| Crystal | Space group | System | Functional | Remark | Result | experiment |
|---|---|---|---|---|---|---|
| Rb2Cu2STe | Amm2 | +1.5% uniaxial strain along [010] | HSE | - | lattice constant a 5.192 Å; cell length b 5.393 Å; cell parameter along the c axis 15.40 Å; mass density 3.526 g cm⁻³; mean NN distance 2.650 Å; distance from tellurium to the closest atom in its first coordination shell 2.454 Å | - |
| GeBr4 (germanium(IV) bromide) | I-42m, no. 121 | under 4.5 GPa pressure | HSE06+D3 | - | lattice constant a 5.165 Å; cell parameter along the c axis 10.22 Å; mass density 4.777 g cm⁻³; mean NN distance 2.259 Å; distance from bromine to the closest atom in its first coordination shell 2.259 Å; distance from Br to its farthest first-shell neighbor 2.259 Å | - |
| Bi3Se4 | R-3m, no. 166 | - | r2SCAN+D3(BJ) | - | lattice constant a 4.321 Å; cell parameter along the c axis 37.76 Å; mass density 7.692 g cm⁻³; mean NN distance 2.903 Å; distance from bismuth to the closest atom in its first coordination shell 2.850 Å; distance from Bi to its farthest first-shell neighbor 3.170 Å | a = 4.29, c = 41.1 Å |
| Ga6Al2Se5S3 | P3m1, no. 156 | - | HSE06+D3 | - | lattice constant a 3.687 Å; cell parameter along the c axis 32.51 Å; mass density 4.180 g cm⁻³; mean NN distance 2.405 Å; distance from aluminum to the closest atom in its first coordination shell 2.338 Å; distance from Al to its farthest first-shell neighbor 2.504 Å | - |
| Sb2O3 | C2/m | - | r2SCAN+D3(BJ) | doubtful: two programs disagree under rev-vdW-DF2 | lattice constant a 9.635 Å; cell parameter along the c axis 6.601 Å | - |
| C6F4I2 | P21/c | at 0.5 GPa | HSE06+D3 | - | lattice constant a 7.981 Å; cell length b 5.970 Å; cell parameter along the c axis 9.058 Å; mass density 3.145 g cm⁻³; mean NN distance 1.465 Å; distance from carbon to the closest atom in its first coordination shell 1.336 Å | C6F4I2 (P21/c): a = 6.219, b = 11.617, c = 5.788 Å (180 K, X-ray diffraction, on the paper's own axes) |
| Cu2ZnGeS4 | Ama2 | -1.5% biaxial strain in the (100) plane | r²SCAN | - | lattice constant a 7.845 Å; cell length b 7.364 Å; cell parameter along the c axis 10.31 Å; mass density 4.387 g cm⁻³; mean NN distance 2.253 Å; distance from sulfur to the closest atom in its first coordination shell 2.223 Å | unstrained Cu2ZnGeS4 (orthorhombic, Pmn21): density 4.34 g/cm³ (experimental density) |
| C8H8I4 | P21/c, no. 14 | +1% strain applied along the [010] axis | r2SCAN+D3(BJ) | - | lattice constant a 6.827 Å; cell length b 13.26 Å; cell parameter along the c axis 8.569 Å; mass density 3.300 g cm⁻³; mean NN distance 1.344 Å; distance from iodine to the closest atom in its first coordination shell 2.106 Å | - |
| ZnAc2O4 | I4/mmm | +1% biaxial strain in the (001) plane | HSE | - | lattice constant a 4.000 Å; cell parameter along the c axis 13.12 Å; mass density 9.232 g cm⁻³; mean NN distance 2.220 Å; distance from oxygen to the closest atom in its first coordination shell 2.000 Å; distance from O to its farthest first-shell neighbor 2.434 Å | - |
| AuCuBr6 | R-3, no. 148 | - | r²SCAN | - | lattice constant a 6.570 Å; cell parameter along the c axis 17.25 Å; mass density 5.715 g cm⁻³; mean NN distance 2.541 Å | - |
| C20H12N4S4 | C2/c | at 3 GPa | r2SCAN+D3(BJ) | - | lattice constant a 10.59 Å; cell length b 8.422 Å; cell parameter along the c axis 17.33 Å; mass density 1.918 g cm⁻³; mean NN distance 1.250 Å; distance from sulfur to the closest atom in its first coordination shell 1.606 Å | C20H12N4S4 (C2/c): a = 11.796, b = 8.562, c = 18.814 Å (single crystal, 293 K, single-crystal X-ray diffraction, on the paper's own axes) |
| HMnOI | Pmc21, no. 26 | -2% isotropic strain within the (010) plane | r²SCAN | - | lattice constant a 3.691 Å; cell length b 6.619 Å; cell parameter along the c axis 10.82 Å; mass density 4.998 g cm⁻³; mean NN distance 1.746 Å; distance from iodine to the closest atom in its first coordination shell 2.800 Å | - |
| chalcopyrite magnesium silicon diphosphide | I-42d, no. 122 | - | r²SCAN | - | lattice constant a 5.722 Å; cell parameter along the c axis 10.19 Å; mass density 2.276 g cm⁻³; mean NN distance 2.326 Å | a = 5.72, c = 10.11 Å, density 2.29 g/cm³ (chalcopyrite, from lattice constants) |
| YZrNO2 | I212121, no. 24 | - | HSE | - | lattice constant a 5.636 Å; cell length b 5.778 Å; cell parameter along the c axis 8.116 Å; mass density 5.683 g cm⁻³; mean NN distance 2.143 Å; distance from nitrogen to the closest atom in its first coordination shell 2.056 Å | - |
| Mo2WPt6Cu3 | Cmmm, no. 65 | +2% isotropic strain within the (001) plane | r²SCAN | - | lattice constant a 3.993 Å; cell length b 11.96 Å; cell parameter along the c axis 7.290 Å; mass density 16.57 g cm⁻³; mean NN distance 2.681 Å; distance from tungsten to the closest atom in its first coordination shell 2.734 Å | - |
| PbSnTe2 | P4/mmm | - | r²SCAN | - | lattice constant a 4.566 Å; cell parameter along the c axis 6.455 Å; mass density 7.170 g cm⁻³; mean NN distance 3.228 Å | - |